* HfSnO4 [Pmmm, no. 47]: Boltzmann equation in r²SCAN coherence fraction κ_C/(κ_P + κ_C) at 300 K from r2SCAN BTE calculations 1.39 %, max-to-min anisotropy ratio of the phonon thermal conductivity at 300 K from r²SCAN BTE calculations 1.82, minimum over directions of the lattice thermal conductivity κ_l at 300 K from r2SCAN Boltzmann transport 20.06 W/(m K), average relative linewidth ⟨Γ/ω⟩ at 300 K from the r2SCAN phonon Boltzmann equation 1.09 %, r²SCAN-calculated mean κ_ph at 300 K 26.4 W/(m K)
* CaCu2Al [P63/mmc, no. 194], compare: mixture: DFT-LDA computed E_g (LDA) 0.00 eV
* β-AgI [P63mc]: optB86b-vdW formation energy -0.16 eV atom⁻¹ [experiment: formation enthalpy -62 kJ/mol (at 298 K, from a thermochemical table)]
* ZrTaB4 [R-3m, no. 166], (01-18) slab: r2SCAN meta-GGA E_surf 3.06 J/m²